formula, space group, system, functional, remark, result, measured
Sr2ZnN2, I4/mmm, -1% biaxial strain in the (100) plane, GLLB-SC, doubtful, hole conductivity effective mass (directional harmonic mean) 0.848 m_0, -
PbCl2, -, sheet, PBE0@PBE, -, valence band maximum below the vacuum level 8.29 eV, -
tetragonal CuSn2ZnO4, P4mm, at a pressure of 8 GPa, r²SCAN+rVV10, -, volume 12.5 Å³/atom, -
Cd2AsCl, P3m1, -2.4% biaxial strain in the (0001) plane, PBE0, -, calculated energy band gap 0.00 eV, -
orthorhombic ordered InP0.25As0.75, Pmm2, "(001) biaxial strain, ε = +2.4%", PBE, -, ΔE vs. the undeformed cell 6.504 meV atom⁻¹; mean in-plane normal stress in the tension-positive convention 1.537 GPa, -
tetragonal Pb2TiSnO6, P4mm, -, RPBE, doubtful: it includes the strain energy of another functional's geometry, ΔH_f -1.65 eV atom⁻¹, -
tetragonal InBAl2N4, P-42m, -, HSE06, -, "calculated direct gap E_g,dir 3.244 eV", -
η-AuSn4, Ccce, -, PBEsol, -, volume 24.7 Å³/atom, AuSn4 (Aea2): volume 24.84 Å³/atom (diffraction)